{"compound": "Ru", "space_group": "Fmm2", "method": "LDA", "volume per atom [A^3/atom]": 13.3, "expt.": "Ru (P63/mmc): volume 13.55 Å³/atom (diffraction)"}
{"compound": "ZrTiVS6", "space_group": "Cm", "method": "rVV10", "volume per atom [A^3/atom]": 20.2}
{"compound": "AgCdCuGeSe4", "space_group": "I-4, No. 82", "method": "PBEsol", "volume per atom [A^3/atom]": 24.1}
{"compound": "Mg2CdSe3", "space_group": "Cmc21", "method": "PET-OMAD-S (machine-learned potential)", "volume per atom [A^3/atom]": 26.8}
{"compound": "Ti6LiZn2Sn3", "space_group": "C2/m", "method": "PBEsol", "volume per atom [A^3/atom]": 16.7}
{"compound": "PtIn", "space_group": "P63/mmc", "method": "TPSS", "volume per atom [A^3/atom]": 20.5}
{"compound": "RbNaZn2As2", "space_group": "P4mm", "method": "r2SCAN", "volume per atom [A^3/atom]": 24.6}
{"compound": "Cu2Ge2Zr", "space_group": "I4/mmm, No. 139", "method": "r2SCAN+SOC", "volume per atom [A^3/atom]": 15.4}